| Formula | Space group | Case | Theory | Remark | Result | experiment |
|---|---|---|---|---|---|---|
| rhombohedral VAl$_3$O$_6$ | R3 | - | MACE-MPA-0 (machine-learned potential) | - | shear modulus (Hill average) 110.5 GPa; Young's modulus (Hill average) 283.8 GPa; elastic constant C11 393.9 GPa; elastic constant C12 168.2 GPa; elastic constant C13 125.2 GPa; elastic constant C33 354.3 GPa | - |
| TiSi2O6 | C2 | at 2.5 GPa | HSE | - | theoretical smallest direct gap 6.168 eV | - |
| tetragonal Ag$_2$PdBr$_4$ | P4/mmm | - | GGA-PBEsol | - | lowest optical phonon at the zone centre (negative if imaginary) -83.76 cm⁻¹ | - |
| orthorhombic NiSi | Pmmn | -1.2% [010] uniaxial strain | GGA-PBEsol | - | volume 11 Å³ per atom | unstrained NiSi (Pnma): volume 12.09 Å³/atom (diffraction) |
| tetragonal LaCo$_2$B$_2$ | I4/mmm | - | SevenNet-l3i5 (machine-learned potential) | - | formation energy -0.5 eV per atom | - |
| caesium silver indium chloride double perovskite | Fm-3m, no. 225 | under an applied pressure of 0.5 GPa | GGA-PBE | - | lowest optical phonon at the zone centre (negative if imaginary) 32.79 cm⁻¹; birefringence (extraordinary less ordinary index) 0.000 | - |
| trigonal BeCl$_2$ | P$\bar{3}$m1 | -1.6% [1$\bar{1}$00] uniaxial strain | r²SCAN+rVV10 | - | theoretical smallest direct gap 6.922 eV | - |
| Li3Au | Fm-3m | - | PET-OMAD-S (machine-learned potential) | - | volume 15 Å³ per atom | volume 15.64 Å³/atom (diffraction) |
| trigonal MgZnSe$_2$ | P3m1 | +1.5% [11$\bar{2}$0] uniaxial strain | GGA-PBE | - | mean transverse strain -0.479 % | - |
| tetragonal BaSnO$_2$S | P4/mmm | - | MACE-MPA-0 (machine-learned potential) | - | shear modulus (Hill average) 47.79 GPa; Young's modulus (Hill average) 117.3 GPa; elastic constant C11 156.6 GPa; elastic constant C12 77.91 GPa; elastic constant C13 26.89 GPa; elastic constant C33 102.1 GPa | - |
| Ge2SSe | P21/m | +2.4% biaxial strain in the (001) plane | rev-vdW-DF2 | - | volume 23 Å³ per atom | - |
| ilmenite-type MnNiO$_3$ | R$\bar{3}$ | - | PW91 | not the ground state | magnetic moment 1.0 μB per atom | saturation moment per atom 0.088 μB (298 K, room temperature, not ground state) |
| trigonal GaAlBN$_3$ | P3m1 | P = 12 GPa | LAK | - | hole mass (harmonic mean over directions) 0.613 m_e | - |
| monoclinic SnO$_2$ | P2$_1$/c | same cell size and shape as ZrO$_2$ | GGA-PBEsol | - | mean distance to the nearest neighbour 2.061 Å; mean distance from the Sn site to its 7 nearest neighbours 2.153 Å | - |
| L12 Pd3Au | Pm-3m | +2% biaxial strain in the (110) plane | GGA-PBE | - | density of states within about 0.2 eV of the Fermi level 1.337 states/eV per atom; energy relative to the unstrained cell 9.277 meV/atom; mean in-plane stress, positive in tension 4.586 GPa | - |
| trigonal WMoSe$_4$ | P$\bar{3}$m1 | -1.5% strain along [11$\bar{2}$0], no Poisson relaxation | MACE-MPA-0+D3(BJ) (machine-learned potential) | - | energy relative to the unstrained cell 2.854 meV/atom; uniaxial stress, positive in tension -3.061 GPa | - |